First-principles data

formula	symmetry	system	functional	result	experimental value
SmO	P63/mmc	at 12 GPa	PBE	mass per unit volume 8.143 g/cc; mean nearest-neighbour distance 2.311 Å; shortest Sm nearest-neighbor distance 2.311 Å	-
Co8MoTaTi2	P3m1, trigonal	-	PBE	mass per unit volume 9.444 g/cc; mean nearest-neighbour distance 2.463 Å; lattice constant a 4.732 Å; cell parameter along the c axis 7.654 Å; mean bond length between the Mo site and its 16 nearest neighbours 2.787 Å	-
cubic perovskite barium metatitanate	-	-1.6% uniaxial strain along [110]	PBE	mass per unit volume 5.980 g/cc; mean nearest-neighbour distance 2.165 Å; minimum distance from O to its nearest neighbors 2.000 Å; largest O–ligand distance in the first coordination shell 2.024 Å; average strain perpendicular to the loading direction 0.388 %	unstrained BaTiO3 (cubic, Pm-3m): density = 6.02 g/cm³
CsCl-type caesium bromide	-	-	PBEsol	mass per unit volume 4.612 g/cc; mean nearest-neighbour distance 3.678 Å; lattice constant a 4.247 Å; shortest Cs nearest-neighbor distance 3.678 Å	density = 4.4 g/cm³ (CsCl type), a = 4.296 Å (CsCl type)
Ir6TaBaSi4	P6/mmm, hexagonal	-	PBEsol	mass per unit volume 13.58 g/cc; mean nearest-neighbour distance 2.533 Å; lattice constant a 5.497 Å; cell parameter along the c axis 7.404 Å; mean bond length between the Ta site and its 20 nearest neighbours 3.286 Å	-
Na4I3Cl	Pm-3m, cubic	-	PBE	mass per unit volume 3.266 g/cc; mean nearest-neighbour distance 3.185 Å; lattice constant a 6.369 Å; mean bond length between the Na site and its 6 nearest neighbours 3.185 Å	-
VSn3S8	Pmm2, orthorhombic	-	PBE+D3(BJ)	mass per unit volume 4.488 g/cc; mean nearest-neighbour distance 2.521 Å; lattice constant a 3.506 Å; b-axis lattice constant 11.36 Å; cell parameter along the c axis 6.165 Å; mean bond length between the Sn site and its 6 nearest neighbours 2.621 Å	-
Hg2AsBr	R3m, rhombohedral	-	PBEsol	mass per unit volume 7.372 g/cc; mean nearest-neighbour distance 2.641 Å; lattice constant a 4.465 Å; cell parameter along the c axis 21.76 Å; mean bond length between the Br site and its 4 nearest neighbours 2.991 Å	-
CuZn2O3	P3m1	P3m1 order with 17% unlike pairs	PBE	mass per unit volume 5.497 g/cc; mean nearest-neighbour distance 1.989 Å; lattice constant a 3.262 Å; cell parameter along the c axis 15.88 Å	-
Ga3InSb3As	P3m1, trigonal	-	PBE	mass per unit volume 5.283 g/cc; mean nearest-neighbour distance 2.650 Å; lattice constant a 4.376 Å; cell parameter along the c axis 14.48 Å; mean bond length between the Sb site and its 4 nearest neighbours 2.726 Å	-
SnSrBr2I2	R3m, rhombohedral	-	rev-vdW-DF2	mass per unit volume 4.386 g/cc; mean nearest-neighbour distance 3.107 Å; lattice constant a 4.537 Å; cell parameter along the c axis 39.50 Å; mean bond length between the Sr site and its 6 nearest neighbours 3.153 Å	-
GeHf3O8	R3m	-	PBEsol	mass per unit volume 3.731 g/cc; cell parameter along the c axis 30.37 Å; mean bond length between the Hf site and its 4 nearest neighbours 1.927 Å	-
Mg2HgZnO4	P4mm	-	PBE	mass per unit volume 6.666 g/cc; mean nearest-neighbour distance 2.077 Å; lattice constant a 3.011 Å; cell parameter along the c axis 10.40 Å; mean bond length between the Hg site and its 6 nearest neighbours 2.460 Å	-
4H-stannic selenide	-	-	PBE+D3(BJ)	mass per unit volume 6.000 g/cc; mean nearest-neighbour distance 2.732 Å; lattice constant a 3.839 Å; cell parameter along the c axis 12.00 Å; mean bond length between the Se site and its 3 nearest neighbours 2.733 Å	SnSe2 (trigonal, P-3m1): density = 6.01 g/cm³
InGaAlP3	P3m1	-	PBEsol	mass per unit volume 3.843 g/cc; mean nearest-neighbour distance 2.386 Å; lattice constant a 3.952 Å; cell parameter along the c axis 9.724 Å; mean bond length between the P site and its 4 nearest neighbours 2.425 Å	-
Na5Cl3Br2	Immm	-	PBEsol	mass per unit volume 2.688 g/cc; mean nearest-neighbour distance 2.821 Å; lattice constant a 4.042 Å; b-axis lattice constant 5.744 Å; cell parameter along the c axis 20.29 Å; mean bond length between the Na site and its 6 nearest neighbours 2.867 Å	-
In2TaNb3Ge4Sb2	I4mm	-	PBEsol	mass per unit volume 8.998 g/cc; mean nearest-neighbour distance 2.736 Å; lattice constant a 5.185 Å; cell parameter along the c axis 16.80 Å; mean bond length between the In site and its 17 nearest neighbours 3.353 Å	-
GeSb2S4	R3m	-	r2SCAN+rVV10	mass per unit volume 4.535 g/cc; mean nearest-neighbour distance 2.640 Å; lattice constant a 3.835 Å; cell parameter along the c axis 38.34 Å; d_avg (S site to first-shell neighbours) 2.784 Å	-
InGaB2N4	Pm	-	r2SCAN	mass per unit volume 5.162 g/cc; mean nearest-neighbour distance 1.620 Å; lattice constant a 5.076 Å; b-axis lattice constant 2.759 Å; cell parameter along the c axis 6.202 Å; angle between the a and c axes of the conventional cell 103.8 degrees	-
NaLaSeTe	R3m	-	PBE	mass per unit volume 4.791 g/cc; mean nearest-neighbour distance 3.122 Å; lattice constant a 4.510 Å; cell parameter along the c axis 21.75 Å; mean bond length between the La site and its 6 nearest neighbours 3.130 Å	-
ZrTiSrBaO6	F-43m, cubic	-1.6% biaxial strain in the (001) plane	PBEsol	mass per unit volume 5.904 g/cc; mean nearest-neighbour distance 2.130 Å; minimum distance from Sr to its nearest neighbors 2.815 Å; largest Sr–ligand distance in the first coordination shell 2.852 Å; εzz (z normal to the (001) plane) 0.967 %	-
BiPbMg2Br3	P4/mmm, tetragonal	-	LDA	mass per unit volume 5.729 g/cc; mean nearest-neighbour distance 2.902 Å; lattice constant a 5.804 Å; cell parameter along the c axis 6.062 Å; mean bond length between the Bi site and its 6 nearest neighbours 2.945 Å	-
ZnMgSe2	P3m1, trigonal	-	PBEsol	mass per unit volume 4.238 g/cc; mean nearest-neighbour distance 2.484 Å; lattice constant a 4.083 Å; cell parameter along the c axis 13.44 Å; mean bond length between the Se site and its 4 nearest neighbours 2.508 Å	-
LuYMgGe2	Cmmm, orthorhombic	-	PBEsol	mass per unit volume 6.833 g/cc; mean nearest-neighbour distance 2.720 Å; lattice constant a 10.01 Å; b-axis lattice constant 10.14 Å; cell parameter along the c axis 4.151 Å; mean bond length between the Y site and its 15 nearest neighbours 3.311 Å	-
tantalum(III) nitride (TaN)	P6_3/mmc, hexagonal	-	PBE	mass per unit volume 15.04 g/cc; mean nearest-neighbour distance 2.219 Å; lattice constant a 2.969 Å; cell parameter along the c axis 5.637 Å; mean bond length between the Ta site and its 6 nearest neighbours 2.219 Å	a = 3.048, c = 4.918 Å (diffraction); TaN (hexagonal, P-62m): density = 14.36 g/cm³ (theoretical (X-ray) density)
Ti2VZrGe2Si6	C2, monoclinic	-	r2SCAN	mass per unit volume 5.194 g/cc; mean nearest-neighbour distance 2.536 Å; lattice constant a 8.636 Å; b-axis lattice constant 8.387 Å; cell parameter along the c axis 4.870 Å; angle between the a and c axes of the conventional cell 90.08 degrees	-
Pd5Co2Pt	Pm, monoclinic	-	PBEsol	mass per unit volume 12.77 g/cc; mean nearest-neighbour distance 2.596 Å; lattice constant a 5.424 Å; b-axis lattice constant 2.698 Å; cell parameter along the c axis 7.506 Å; angle between the a and c axes of the conventional cell 90.31 degrees	-
Cd2Ge2SSeTe2	Pm, monoclinic	-	rev-vdW-DF2	mass per unit volume 6.064 g/cc; mean nearest-neighbour distance 2.746 Å; lattice constant a 4.236 Å; b-axis lattice constant 4.108 Å; cell parameter along the c axis 11.59 Å; angle between the a and c axes of the conventional cell 91.43 degrees	-
WMo7	Im-3m, cubic	-1% uniaxial strain along [001]	PBEsol	mass per unit volume 11.59 g/cc; mean nearest-neighbour distance 2.710 Å; minimum distance from Mo to its nearest neighbors 2.710 Å; largest Mo–ligand distance in the first coordination shell 2.710 Å; average strain perpendicular to the loading direction 0.258 %	-
TiSn3O8	C2/m	-	PBEsol	mass per unit volume 6.262 g/cc; mean nearest-neighbour distance 2.001 Å; lattice constant a 9.433 Å; b-axis lattice constant 6.314 Å; cell parameter along the c axis 4.737 Å; angle between the a and c axes of the conventional cell 90.06 degrees	-
zinc monoselenide (ZnSe)	-	-	PBE	mass per unit volume 5.095 g/cc; mean nearest-neighbour distance 2.481 Å; lattice constant a 5.730 Å; mean bond length between the Zn site and its 4 nearest neighbours 2.481 Å	density = 5.27 g/cm³ (300 K), a = 5.669 Å (300 K)
TiC	P63/mmc	-	PBEsol	mass per unit volume 4.201 g/cc; mean nearest-neighbour distance 2.069 Å; lattice constant a 3.583 Å; cell parameter along the c axis 4.257 Å; mean bond length between the Ti site and its 4 nearest neighbours 2.084 Å	a = 3.06 Å (hexagonal martensite, deformation-induced martensite); TiC (face-centred cubic, Fm-3m): density = 4.93 g/cm³ (298 K)